Task: estimate the SCAN result for Mg2PN3 (Cmc21) (+2.4% biaxial strain in the (100) plane).
Answer: calculated bandgap 4.03 eV
Experiment gives unstrained Mg2PN3 (Cmc21) a band gap of 5.0 eV (powder, diffuse reflectance).

Task: estimate the PBEsol+DMFT result for Rh3PtCu4 (P2/m, no. 10) (at 12 GPa).
Answer: largest long-lived d-shell local moment in the paramagnetic state 0.183 μB, largest instantaneous d-shell magnetic moment 1.264 μB and effective mass enhancement 1.153

Task: estimate the B3LYP+SOC result for Sb2Se2Te (R-3m, no. 166).
Answer: calculated min. direct gap 0.991 eV

Task: estimate the PBEsol+DMFT result for VSn4Te10 (P-3m1, no. 164) (uniaxial strain ∥ [11-20]: -3%).
Answer: calculated bandgap 0.00 eV